C4H14Na2O9S4 (Pc): calculated and measured properties

Volume
- measured: 10.60 Å³/atom (150 K, diffraction)
- calculated, r2SCAN+rVV10: 10.15 Å³/atom